Computed values

| crystal | space group | system | method | remark | result | expt. |
|---|---|---|---|---|---|---|
| BaO₉Sr₂Ti₃ | P3̄m1 | - | HSE06 | - | calculated direct gap Eg,dir 3.481 eV | - |
| Al₂Ba₃Si₂ | Immm | - | PBE+D3 | - | N(E) within ~0.2 eV of EF 0.451 states/eV per atom | - |
| CdS₂Zn | P4̄m2 | - | PBE+D3 | - | softest optical mode frequency at q = 0 (negative if unstable) 69.82 cm⁻¹ | - |
| ScInN2 | R-3m | +1.5% uniaxial strain along [0001] | GGA-PBE | - | static k value 52.7 | - |
| Ge₃Sn | P3m1 | - | SevenNet-l3i5 (machine-learned potential) | - | softest optical mode frequency at q = 0 (negative if unstable) 37.13 cm⁻¹ | - |
| Mg₅Se₂Te₃ | Cm | - | r²SCAN | - | electron effective mass m* 0.21 mₑ | - |
| Mg₂O₂PSc | I4/mmm | at p = 8 GPa | r²SCAN | - | cell parameter a 3.779 angstrom; lattice parameter c 10.74 angstrom; density 3.390 g cm⁻³; average distance from each atom to its closest neighbor 2.114 angstrom; minimum first-shell distance around O 1.976 angstrom; longest O–X distance (X = first-shell neighbor) 2.107 angstrom | - |
| tetragonal PbTiO3 | P4mm | +1.2% biaxial strain in the (100) plane | GGA-PBEsol | - | calculated direct gap Eg,dir 2.265 eV | - |
| Hf₂NTe | Pmm2 | - | MS2 | - | N(E) within ~0.2 eV of EF 0.469 states/eV per atom; mean magnitude of the group velocity on the Fermi surface 3.817 10⁵ m/s | - |
| CdRbSb | P4/nmm | - | r²SCAN | - | cell parameter a 4.931 angstrom; lattice parameter c 8.529 angstrom; density 5.118 g cm⁻³; average distance from each atom to its closest neighbor 3.223 angstrom; minimum first-shell distance around Cd 2.987 angstrom; longest Cd–X distance (X = first-shell neighbor) 2.987 angstrom | a = 4.823 Å (single crystal, 100 K, single-crystal X-ray diffraction) |
| gold (Au) | Fm3̄m | - | PET-OMat-S (machine-learned potential) | - | bulk modulus 131 GPa | bulk modulus = 167 GPa (fcc, commercial purity) |
| La4CrGa6Ge6 | Im-3m | - | GGA-PBE | - | formation energy -0.52 eV per atom | - |
| wurtzite magnesium telluride | - | (112̄0) biaxial strain, ε∥ = +2%, ε⊥ = 0 | GGA-PBEsol | without LO-TO splitting | highest optical phonon frequency at Γ 249 cm⁻¹ | - |
| O₄SiSn | P2₁2₁2 | - | GGA-PBEsol | - | density 5.989 g cm⁻³; average distance from each atom to its closest neighbor 1.829 angstrom; cell parameter a 4.369 angstrom; cell length b 4.913 angstrom; lattice parameter c 5.446 angstrom; average Sn-site bond length (6 nearest neighbors) 2.042 angstrom | - |
| moissanite-6H (carborundum) | - | initial symmetry P63mc, configuration 2 | LDA | - | average volume per atom 10.2 Å³ per atom | volume = 10.36 Å³/atom (6-layer polytype, diffraction) |
| LaPd2As2 | P4/mmm | - | GGA-PBE | - | softest optical mode frequency at q = 0 (negative if unstable) 75.63 cm⁻¹ | - |
| LuNi4Sn | F-43m | +0.5% biaxial strain in the (001) plane | GGA-PBEsol | - | density 10.68 g cm⁻³; average distance from each atom to its closest neighbor 2.569 angstrom; minimum first-shell distance around Ni 2.430 angstrom; longest Ni–X distance (X = first-shell neighbor) 2.451 angstrom; strain perpendicular to the (001) plane -0.588 % | - |
| In2NI | R3m | - | PBE+D3(BJ) | - | cell parameter a 3.692 angstrom; lattice parameter c 26.27 angstrom; density 5.952 g cm⁻³; average distance from each atom to its closest neighbor 2.623 angstrom | - |
| Ge₂Sn | C2/m | (001) biaxial strain, ε∥ = +3%, ε⊥ = 0 | LDA | - | N(E) within ~0.2 eV of EF 0.087 states/eV per atom | - |
| Li2Cd2NSb | R3m | - | SCAN | - | calculated E_gap 0.00 eV | - |
| hcp Co | P63/mmc | +1.6% biaxial strain in the (0001) plane, other dimensions held | GGA-PBE | - | average distance from each atom to its closest neighbor 2.490 angstrom; minimum first-shell distance around Co 2.490 angstrom; longest Co–X distance (X = first-shell neighbor) 2.531 angstrom | - |
| rock-salt sodium iodide | - | (111) biaxial strain, ε∥ = +1%, ε⊥ = 0 | GGA-PBE | - | calculated direct gap Eg,dir 3.447 eV | unstrained NaI (Fm-3m): band gap = 5.9 eV (300 K, Tl-activated scintillator) |
| HfO₈Si₂Sn | Immm | - | HSE06@PBE | - | calculated E_gap 4.45 eV | - |
| Mg₂SSe | P4/mmm | +1.5% axial strain along [110] at fixed cross-section | r²SCAN | - | hole effective mass mh* harmonically averaged over directions 0.458 mₑ; strain energy 1.660 meV per atom; uniaxial tensile stress (negative in compression) 1.887 GPa | - |
| HgO₂Pd | P2₁/c | - | GGA-PBEsol | - | density 9.720 g cm⁻³; average distance from each atom to its closest neighbor 2.017 angstrom; cell parameter a 5.071 angstrom; cell length b 4.294 angstrom; lattice parameter c 5.498 angstrom; β angle of the conventional unit cell 104.6 ° | - |
| AuBr₂ClCs | Cm | +3.38% shear deformation between [100] and [010] | GGA-PBEsol | - | calculated direct gap Eg,dir 0.311 eV | - |
| niobium oxide trichloride (NbOCl₃) | P4₂/mnm | biaxial ε∥ = -1.2%, (001) plane | r²SCAN+D3(BJ) | - | strain perpendicular to the (001) plane 0.081 % | - |
| MoSe₄W | P2₁/m | -1.2% [100] uniaxial strain | LDA | - | strain energy 1.811 meV per atom; uniaxial tensile stress (negative in compression) -2.401 GPa | - |
| Co₃Ge₂Pd₂Si₃ | Cmmm | keeping the Ru₃Pd₂Ge₂Si₃ lattice | GGA-PBEsol | doubtful | N(E) within ~0.2 eV of EF 0.722 states/eV per atom | - |
| NiAs-type molybdenum mononitride | - | at p = 7.5 GPa | GGA-PBE | - | dilatation ΔV/V -2.045 % | - |
| Mo₅Ta | P2/m | - | LDA | - | density 11.84 g cm⁻³; average distance from each atom to its closest neighbor 2.689 angstrom; cell parameter a 2.720 angstrom; cell length b 4.428 angstrom; lattice parameter c 7.694 angstrom; β angle of the conventional unit cell 90.08 ° | - |
| SeSn₃Te₂ | C2/m | +0.8% [010] uniaxial strain | r²SCAN | - | cell parameter a 7.643 angstrom; cell length b 13.40 angstrom; lattice parameter c 7.644 angstrom; density 6.227 g cm⁻³; average distance from each atom to its closest neighbor 3.076 angstrom; minimum first-shell distance around Sn 3.027 angstrom | - |